Computed values

alpha-GeTe (R3m), +0.8% biaxial strain in the (0001) plane by GGA-PBEsol -> Voigt–Reuss–Hill shear modulus 30.39 GPa, Young's modulus E in the Hill approximation 73.64 GPa, C$_{11}$ 102.3 GPa, C$_{12}$ 16.74 GPa, C$_{13}$ 24.97 GPa [experiment: unstrained GeTe (R3m): shear modulus 23.4 GPa (ultrasonic pulse-echo time of flight), Young's modulus 50.9 GPa (resonant ultrasound spectroscopy at room temperature)]
SnO$_2$ (tin dioxide) (No. 122) by GGA-PBEsol -> Voigt–Reuss–Hill shear modulus 5.44 GPa, Young's modulus E in the Hill approximation 14.33 GPa, C$_{11}$ 34.61 GPa, C$_{12}$ 1.66 GPa, C$_{13}$ 10.60 GPa [experiment: SnO2 (P42/mnm): shear modulus 101.8 GPa (single crystal, average of measured elastic constants), Young's modulus 230 GPa (typical, dense ceramic)]
B1 zirconium nitride by PET-OMAD-S (machine-learned potential) -> Voigt–Reuss–Hill shear modulus 134.1 GPa, Young's modulus E in the Hill approximation 339.1 GPa, C$_{11}$ 530.4 GPa, C$_{12}$ 94.76 GPa, C$_{44}$ 95.86 GPa, highest Γ-point phonon frequency of the simulation cell 501.6 cm-1 [experiment: shear modulus 153 GPa (rock salt, average shear modulus), Young's modulus 510 GPa (fcc), C11 471 GPa (rock salt), C12 88 GPa (rock salt), C44 138 GPa (295 K, neutron scattering)]
antifluorite magnesium silicide by GGA-PBEsol -> Voigt–Reuss–Hill shear modulus 44.71 GPa, Young's modulus E in the Hill approximation 106.2 GPa, C$_{11}$ 117.6 GPa, C$_{12}$ 26.06 GPa, C$_{44}$ 44.01 GPa, highest Γ-point phonon frequency of the simulation cell 325.2 cm-1 [experiment: shear modulus 47.6 GPa (single crystal, isotropic average of measured single-crystal elastic constants), Young's modulus 117 GPa, C11 121 GPa (300 K), C12 22 GPa (single crystal, 298 K, adiabatic), C44 46.4 GPa (sound velocities)]
AlCaSiH (No. 156) by GGA-PBEsol -> Voigt–Reuss–Hill shear modulus 41.18 GPa, Young's modulus E in the Hill approximation 99.41 GPa, C$_{11}$ 157.7 GPa, C$_{12}$ 52.03 GPa, C$_{13}$ 27.92 GPa, C$_{33}$ 54.98 GPa
wurtzite mercury telluride by GGA-PBEsol -> Voigt–Reuss–Hill shear modulus 13.69 GPa, Young's modulus E in the Hill approximation 37.00 GPa, C$_{11}$ 60.96 GPa, C$_{12}$ 35.54 GPa, C$_{13}$ 27.01 GPa, C$_{33}$ 72.59 GPa [experiment: HgTe (F-43m): shear modulus 14.7 GPa, Young's modulus 39.4 GPa (290 K, Hill average from single-crystal stiffnesses)]
Pb3CdTe4 (R-3m) by PET-OMAD-S (machine-learned potential) -> Voigt–Reuss–Hill shear modulus 16.30 GPa, Young's modulus E in the Hill approximation 43.37 GPa, C$_{11}$ 61.56 GPa, C$_{12}$ 32.27 GPa, C$_{13}$ 34.87 GPa, C$_{33}$ 56.01 GPa
TiCu2Al (Fm-3m), at 16 GPa by PET-OMAD-S (machine-learned potential) -> Voigt–Reuss–Hill shear modulus 69.51 GPa, Young's modulus E in the Hill approximation 187.3 GPa, C$_{11}$ 239.6 GPa, C$_{12}$ 187.6 GPa, C$_{44}$ 130.9 GPa, VRH Poisson's ratio 0.348
VWC$_2$ (No. 187) by PET-OMAD-S (machine-learned potential) -> Voigt–Reuss–Hill shear modulus 115.0 GPa, Young's modulus E in the Hill approximation 303.0 GPa, VRH Poisson's ratio 0.317, longitudinal sound speed in the polycrystalline material 6.699 km s⁻¹, speed of sound (shear waves, polycrystal) 3.467 km s⁻¹, Θ$_D$ (elastic) 516.0 K
Na$_4$ClF$_3$ (No. 221) by GGA-PBEsol -> Voigt–Reuss–Hill shear modulus 23.21 GPa, Young's modulus E in the Hill approximation 57.64 GPa, highest Γ-point phonon frequency of the simulation cell 374.2 cm-1, VRH Poisson's ratio 0.242, longitudinal sound speed in the polycrystalline material 5.260 km s⁻¹, speed of sound (shear waves, polycrystal) 3.069 km s⁻¹
rock-salt LaP (Fm-3m) by GGA-PBEsol -> Voigt–Reuss–Hill shear modulus 46.55 GPa, Young's modulus E in the Hill approximation 116.5 GPa, C$_{11}$ 181.3 GPa, C$_{12}$ 26.37 GPa, C$_{44}$ 32.68 GPa, VRH Poisson's ratio 0.251
rock-salt tin antimonide by PET-OMat-S (machine-learned potential) -> Voigt–Reuss–Hill shear modulus 25.27 GPa, Young's modulus E in the Hill approximation 64.57 GPa, C$_{11}$ 124.5 GPa, C$_{12}$ 10.39 GPa, C$_{44}$ 13.60 GPa, VRH Poisson's ratio 0.278